DFT results

SevenNet-l3i5 (machine-learned potential) predicts that SnNiPt3Cu3 [Amm2] has an atomic volume of 14.5 A^3/atom.
DFT-HSE06 predicts that ZnCu2GeTe4 [I-4] (at 1.5 GPa) has a calculated energy gap of 0.58 eV.
MACE-MPA-0 (machine-learned potential) gives Cs3K2AgSb2 [R-3m] (-3.6% biaxial strain in the (10-10) plane) a strain energy of 13.21 meV per atom and a half-trace of the in-plane stress tensor (compression negative) of -1.435 GPa.
rev-vdW-DF2 predicts that BiAs5Se6Te3 [P3m1] has an atomic volume of 25.5 A^3/atom.
DFT-PBEsol predicts that InCo6Fe5 [Immm] (-1.6% biaxial strain in the (001) plane) has a lattice parameter a of 3.952 Å, a b lattice parameter of 5.660 Å, a lattice constant c of 12.20 Å, a ρ_calc of 9.098 g cm⁻³, an average nearest-neighbor distance of 2.394 Å and a shortest Fe nearest-neighbour distance of 2.365 Å.
TASK predicts that Ag3AsO3 [R3c] (+0.75% biaxial strain in the (0001) plane) has a calculated energy gap of 2.51 eV.
MACE-MPA-0 (machine-learned potential) predicts that Sc4AgGa2In [R-3m] (at 12 GPa) has an atomic volume of 17.9 A^3/atom.
PET-OMAD-S (machine-learned potential) gives Ga2Ta3Zr [Fmm2] an enthalpy of formation of -0.31 eV/atom.
PET-OMat-S (machine-learned potential) predicts that CuSn6Sb2 [P-62m] has an enthalpy of formation of 0.07 eV/atom.
r2SCAN+D3(BJ) gives Mo2TiSe6 [P3m1] (+5.4% shear strain between [1-100] and [11-20]) an average nearest-neighbor distance of 2.518 Å, a shortest Se nearest-neighbour distance of 2.514 Å and a maximum distance from Se to its first-shell neighbors of 2.561 Å.
PET-MAD-S 1.6 (machine-learned potential) predicts that Ta2Ir [I4/mmm] (-2% uniaxial strain along [001]) has an atomic volume of 16.8 A^3/atom.
DFT-PBEsol predicts that PbSn4As2 [P1] has an electronic density of states near the Fermi level (within about 0.4 eV) of 0.276 states/eV per atom.
DFT-r2SCAN gives InCu2SnBi [C2/m] an electronic density of states near the Fermi level (within about 0.2 eV) of 0.338 states/eV per atom.
DFT-r2SCAN gives NbNa3O8 [I-42m] (remark: without LO-TO splitting) a highest phonon wavenumber at q = 0 (without LO–TO splitting) of 908 1/cm.
DFT-PBEsol predicts that WK4O5 [I4] (+2% biaxial strain in the (110) plane) has an atomic volume of 18.0 A^3/atom.
EAM (force field) gives AuPd3Fe [Cmcm] a G_VRH of 49.37 GPa, a Young's modulus (Voigt–Reuss–Hill average) of 136.2 GPa, a Hill-averaged Poisson ratio of 0.379, a polycrystalline P-wave velocity of 4.404 km s⁻¹, an aggregate shear-wave velocity VS of 1.944 km s⁻¹ and a Debye temperature derived from elastic moduli of 267.7 K.
OFR2 gives Zn4RuY [F-43m] an enthalpy of formation of -0.31 eV/atom.
DFT-HSE06 predicts that AgAu4 [I4/m] (remark: doubtful: it includes the strain energy of another functional's geometry) has an enthalpy of formation of -0.04 eV/atom.
GFN1-xTB (tight binding) predicts that Zr2S [P63/mmc] (at 5 GPa) has an electronic density of states near the Fermi level (within about 0.2 eV) of 3.365 states/eV per atom.
DFT-r2SCAN gives K2NiF4-type Ca2GeO4 (+1.5% biaxial strain in the (001) plane, other dimensions held) a directionally averaged hole effective mass (harmonic mean) of 1.303 mₑ, a strain energy of 4.726 meV per atom and a half-trace of the in-plane stress tensor (compression negative) of 4.668 GPa.
DFT-r2SCAN predicts that MgNb4C2As [P-6m2] has an enthalpy of formation of -0.58 eV/atom.
DFT-HSE06 gives HfAg2TeO6 [R3] a calculated energy gap of 2.49 eV.
r2SCAN+D3(BJ) predicts that C6H4N2O [P21/c] has an atomic volume of 10.1 A^3/atom. Measurements on it find a volume of 10.66 Å³/atom (295 K, diffraction).
MACE-MPA-0 (machine-learned potential) predicts that Fe2AsTe [P63/mmc] has a G_VRH of 19.07 GPa, a Young's modulus (Voigt–Reuss–Hill average) of 50.20 GPa, a stiffness matrix element C11 of 98.95 GPa, a stiffness matrix element C12 of 64.61 GPa, a stiffness matrix element C13 of 33.02 GPa and a stiffness matrix element C33 of 36.18 GPa.
BEEF-vdW predicts that PbFe6Si [R-3m] has a net magnetic moment μ of 1.44 μB/atom.
DFT-HSE06 predicts that GaCa2Se4 [P21/c] has a calculated minimum direct band gap of 2.151 eV.
AM05 gives Ni3Hf2Si4 [P-3m1] a calculated energy gap of 0.00 eV.
DFT-PBEsol predicts that RuPdF6 [P-3] has an enthalpy of formation of -1.44 eV/atom.
SCAN predicts that AlLiSe2 [I-42d] (-2.4% uniaxial strain along [100], other dimensions held) has a calculated minimum direct band gap of 3.491 eV. Experiment gives unstrained AlLiSe2 (Pna21) a band gap of 3.6 eV (powder, optical band gap).
DFT-PBEsol gives AgCo2 [I4/mcm] (on the lattice of Co2Cu) an average nearest-neighbor distance of 2.109 Å and an avg. NN distance at the Ag site (10 neighbors) of 2.392 Å.
PBEsol+DMFT predicts that MoPt3S8 [C2/m] (remark: not the ground state) has a maximum PM-phase persistent d-shell moment of 1.610 μB and a max. instantaneous d moment of 2.265 μB.
PET-MAD-S 1.6 (machine-learned potential) predicts that SnCdPb3Te5 [R-3m] (R3m order with 14% unlike pairs) has an aggregate shear-wave velocity VS of 1.381 km s⁻¹ and a Debye temperature derived from elastic moduli of 143.7 K.